First-principles data

formula  space group  system  method  remark  result  measured
Cu6Mn13Al5Te24  C222  -  a learned potential, at 300 K with vibrations, on a structure that the potential relaxed and DFT didn't  -  V(300 K) from an ML potential including phonons 29.65 Å3/atom  -
La3Cu2GaO9  P-3c1  -  r²SCAN+U with the gap of HSE06, with independent particles  -  extinction coefficient k of the film at 365 nm 1.92; film n at 365 nm 1.95  -
Cs2Hg2Cd4Te7  P4_2nm  -  HSE06  -  net magnetic moment μ 0.0 μ_B/atom  -
CaO2  C2/c  -  HSE06, on the structure from r²SCAN, of the electrons alone, at long wavelengths  -  HSE06 birefringence 0.170; refractive index from the HSE06 hybrid functional 1.741  CaO2 (tetragonal, I4/mmm): refractive index = 1.895 (at 589 nm)
NaLi3Cu2Sn2  P-4m2  -  r2SCAN  -  bulk modulus 52 GPa  -
MgMo2N3  P63/mmc  -  r2SCAN  -  bulk modulus 286 GPa  -
AgSbO3  F-43m  -  r2SCAN  -  modulus of rigidity (G) 74 GPa; E 191 GPa  -
Cu3NiPd2O6  Pmna  -  HSE06  -  computed smallest direct gap 3.14 eV  -
BaCu2Zn9  I4_1/amd  (321) slab  r2SCAN  -  surface formation energy 1.1 J/m^2  -
RuRhAl4  P4/mmm  -  r2SCAN  -  average volume per atom 14 Å3/atom  -
AlIr2O6  P4_2/mnm  spin-orbit: if heavy  the Boltzmann equation for a metal (on r²SCAN's electron-phonon coupling, with PBEsol's spin-orbit correction)  -  phonon-limited electrical resistivity at room temperature 48.73 uOhm cm; minimum over directions of the phonon-limited resistivity ρ at room temperature (r2SCAN, with SOC correction if any) 39.65 uOhm cm; resistivity anisotropy ρ_max/ρ_min (r2SCAN, with any spin-orbit correction) 2.27; electron mean free path λ at room temperature (r2SCAN, with any SOC correction) 6.6 nm; electron Drude lifetime τ_D at room temperature from r2SCAN, with spin–orbit correction if any 31.4 fs; line resistivity at 8 nm linewidth and 300 K (square cross-section, r2SCAN with any spin-orbit coupling correction) 61.1 uOhm cm  -
γ′-V2O5  -  temperature: 300  Boltzmann equation in r²SCAN+U  -  orientation-averaged phonon thermal conductivity at room temperature from r²SCAN+U Boltzmann transport calculations 2.12 W/(m K); r2SCAN+U BTE phonon thermal conductivity κ_ph in the direction of poorest heat conduction at room temperature 1.26 W/(m K); κ_L,max/κ_L,min at room temperature from the r²SCAN+U phonon BTE 2.74; mode-averaged phonon linewidth normalized by frequency at room temperature in r2SCAN with a Hubbard U correction 4.2 %; off-diagonal share of the phonon thermal conductivity at room temperature (Hubbard-corrected r2SCAN) 29 %  V2O5 (Pmmn): thermal conductivity = 4.4 W/(m K) (298 K)
In2SeS2  I4_1md  -  r²SCAN+rVV10  -  heat of formation -0.7 eV atom⁻¹  -
Zr2TiN4  Pnma  -  r2SCAN  -  average volume per atom 12 Å3/atom  -
rock-salt CaTe  -  -  evGW0  -  computed bandgap energy 3.5 eV  optical gap = 4.1 eV
Ir2GaAl  Fm-3m  -  r²SCAN+rVV10  -  mass per unit volume 14.78 g/cm3; ΔE vs. competing phases 11 meV/atom; crystal binding energy relative to isolated atoms 6.21 eV atom⁻¹; total DOS at the Fermi energy 0.23 per eV per atom  -
GaAl3As4  P6_3mc  (21-30) slab  r2SCAN  -  surface formation energy 0.7 J/m^2  -
Ge2Te3  P-31m  -  HSE06  -  computed smallest direct gap 0.90 eV  -
Nd2Co3Al9  Cmcm  -  r2SCAN  -  heat of formation -0.5 eV atom⁻¹  -
TbNiAl4Ge2  R-3m  -  r2SCAN  -  mass per unit volume 5.29 g/cm3; ΔE vs. competing phases -50 meV/atom; total DOS at the Fermi energy 0.16 per eV per atom  -
RuBe3  Pnma  (101) slab  r2SCAN  -  surface formation energy 2.6 J/m^2  -
Mg4Ti3TaN8  R-3m  -  r2SCAN  -  net magnetic moment μ 0.0 μ_B/atom  -
Cd3Sb2O8  I4_1/a  -  r2SCAN  -  mass per unit volume 7.04 g/cm3; ΔE vs. competing phases 47 meV/atom; crystal binding energy relative to isolated atoms 3.84 eV atom⁻¹  -
TbIn3F6  R3  (21-31) slab  r2SCAN  perhaps lowered by a distortion  surface formation energy 0.1 J/m^2  -
InGa2Al2Sb5  C2  -  r²SCAN+rVV10  -  net magnetic moment μ 0.0 μ_B/atom  -
YNi2InO7  Imma  (101) slab, no spin  r²SCAN+U  may be polar  surface formation energy 1.5 J/m^2  -
NbNF  P4/mmm  -  r2SCAN  -  net magnetic moment μ 0.0 μ_B/atom  -
Sb2SiO5  Cmc2_1  (100) slab  r2SCAN  -  surface formation energy 0.4 J/m^2  -
AcN  P6_3mc  -  r2SCAN  -  mass per unit volume 8.02 g/cm3; crystal binding energy relative to isolated atoms 5.45 eV atom⁻¹  -
Na7Ge3Se7  P-1  (111) surface  r²SCAN+rVV10  -  surface formation energy 0.4 J/m^2  -
Tc9Ni  P2_1/m  -  isotropic Eliashberg theory in PBEsol  -  superconducting transition temperature from isotropic Eliashberg theory 4.7 K  -
β-Lu2Si2O7  -  -  r²SCAN, Reuss's bound at 300 K  -  B_R (300 K, r2SCAN) 154.3 GPa  -